r2SCAN gives MoSi2-type FeAl2 (#139) (remark: only rough, in a semimetal) a principal plasma energy ratio ħω_p,mid/ħω_p,max of 0.95.

r²SCAN+rVV10 predicts that Cs2Mg3SnP4 (cesium magnesium tin phosphide) (#8) has a density of 3.50 g/cm^3, an energy relative to the most stable decomposition products of 15 meV per atom and an E_coh of 3.13 eV/atom.

r2SCAN predicts that CuAlS2 (copper aluminum sulfide) (#115) has a formation energy per atom of -1.0 eV/atom.

r²SCAN+rVV10 gives Ca7Bi3O2 (I4/mmm) a magnetization M of 0.0 μB per atom.

r2SCAN gives half-Heusler TiPtSn (#216) an electronic contribution to the dielectric constant from r2SCAN of 18.11.

r²SCAN+rVV10, from the Fermi surface gives BiIn4Te3 (bismuth indium telluride) (#139) an average unscreened plasma frequency of 6.06 eV.

a fit to the RPA's screening (on r²SCAN's bands) gives Zn2AlO2N (Cmc21) a range-separation parameter of 1.41 Å⁻¹.

r²SCAN+rVV10 gives a (121)-oriented AgCu2AsTe4 surface (#82) a surface energy σ of 0.4 J m⁻².

r2SCAN predicts that PrTi2Ir2 (I4/mmm) has a bulk elastic modulus of 148 GPa.

Boltzmann equation in r²SCAN gives chalcopyrite CuAlSe2 (I-42d) a fractional contribution of intermode tunnelling to κph at T = 300 K from the phonon Boltzmann equation in r2SCAN of 1.96 %, a κL anisotropy (max/min) at 300 K from the r²SCAN phonon BTE of 1.09, a smallest principal value of the lattice thermal conductivity tensor at 300 K calculated with the r²SCAN functional of 5.56 W m-1 K-1, a r2SCAN Boltzmann-equation mean phonon linewidth relative to frequency at 300 K of 1.75 % and a BTE-calculated mean phonon thermal conductivity κph at 300 K using the r²SCAN functional of 5.72 W m-1 K-1.

r2SCAN predicts that ordered Hg0.5Zn0.5S (#160) has a bulk elastic modulus of 66 GPa.

r²SCAN+rVV10 predicts that IrGeAs (#14) has a density of 11.13 g/cm^3, an energy relative to the most stable decomposition products of 2 meV per atom, an E_coh of 5.32 eV/atom and a density of states at the Fermi level of 0.03 per eV per atom.

r2SCAN predicts that a (211)-oriented ordered AgIn0.5Ga0.5Te2 surface (#82) has a surface energy σ of 0.4 J m⁻².

In experiments on Sr2YNbO6 (P21/c), the volume is 14.05 Å³/atom (293 K, diffraction). r²SCANh predicts that double perovskite Sr2YNbO6 has a mean atomic volume of 14 Å^3/atom.

HSE06 gives ordered Sr0.25Ca0.75O (#221) a formation energy per atom of -2.9 eV/atom.

r²SCAN with the gap of HSE06, with independent particles gives ordered BaZr0.75Ti0.25O3 (#123) a largest principal static electronic refractive index n(0) of 2.10 and a Wemple–DiDomenico oscillator energy of 8.7 eV.